* Ba<sub>2</sub>BiInSe<sub>5</sub> [Cmc2<sub>1</sub>, #36]: vdW-DF-cx lattice parameter along the a axis 4.319 Å, b 18.970 Å, c lattice constant 13.086 Å; vs experiment: a = 4.328, b = 19.117, c = 13.181 Å (293 K, diffraction, on the paper's own axes)
* AlCl3 [C2/m]: r2SCAN+D3 lattice parameter along the a axis 5.927 Å, b 10.259 Å, c lattice constant 6.146 Å, angle between the a and c axes 108.28 deg; vs experiment: a = 5.914, b = 10.234, c = 6.148 Å (diffraction structure refinement, on the paper's own axes)